First-principles data

compound; symmetry; system; method; remark; mean atomic volume [A^3/atom]; measured
Pt2Ni2GeSi3; Pm; -0.8% biaxial strain in the (100) plane; PBEsol; -; 13.8; -
InGaPSb; P3m1; +1% equibiaxial strain in (0001); PET-MAD-S 1.6 (machine-learned potential); -; 27.8; -
InGaZnO₄; R3m; -0.75% equibiaxial strain in (0001); r2SCAN; -; 11.6; -
Mg2GeO4; Fd-3m; -; rigid-ion Morse (force field); -; 10.4; volume = 10.01 Å³/atom (diffraction)
Pb₂ZrTiO₆; Pmm2; -; PBE; -; 14.3; -
Hf₂Zr₃CN₄; R-3m; -; r2SCAN; -; 12.0; -
InGaP2; Pmn21; -2.25% biaxial strain in the (001) plane; GFN1-xTB (tight binding); -; 23.5; -
WRe3STe7; Pm; -; r²SCAN+rVV10; -; 24.9; -
BiPO₄; Cmcm; -; LAK; -; 13.6; BiPO4 (P21/m): volume = 13.44 Å³/atom (diffraction)
wolframite-type FeWO₄; -; FM; PBEsol; -; 10.8; FeWO4 (P2/c): volume = 11.25 Å³/atom (diffraction)
LaNi₄Cu; P-6m2; -; CHGNet 0.3.0 (machine-learned potential); -; 14.5; -
PbGeS₄; Cmmm; -; PBE; -; 23.9; -
In6TeSe2S3; Cm; -; PET-MAD-S 1.6+D3(BJ) (machine-learned potential); -; 28.8; -
NbTe₄; P4/mcc; -; MACE-MPA-0 (machine-learned potential); -; 29.5; volume = 28.88 Å³/atom (diffraction)
orthorhombic tridymite (SiO₂); C222₁; +3% equibiaxial strain in (100); RPBE; -; 16.2; unstrained SiO2 (C2221): volume = 15.08 Å³/atom (diffraction)
Si₁₁GeN₁₆; P1; -2% uniaxial strain parallel to [001]; GFN1-xTB (tight binding); -; 11.4; -
NaRb₃H₄; Pmmm; -; PBE; -; 24.4; -
β-Mn₃Al₉Si; -; -; PBE; -; 14.2; -
TiTaW₂; P-3m1; -; PET-OMAD-S (machine-learned potential); -; 16.1; -
Sc₂AlN₃; P-3m1; -; PET-OMat-S (machine-learned potential); -; 10.5; -
Mg2SnSiN4; I-4; +1% biaxial strain in the (001) plane; PBEsol; -; 12.3; -
LaCuOS; P4/nmm; -; MACE-MPA-0+D3(BJ) (machine-learned potential); -; 16.3; volume = 17.00 Å³/atom (diffraction)
W₃MoSi₈; C2/m; +0.75% uniaxial strain parallel to [010]; MACE-MPA-0 (machine-learned potential); -; 13.6; -
Ag₄Cu₅Sn₂Sb; Cm; -1.5% equibiaxial strain in (001); PET-MAD-S 1.6 (machine-learned potential); doubtful: it relaxed to a cell whose proportions differ from the given one's by over 8%; 16.3; -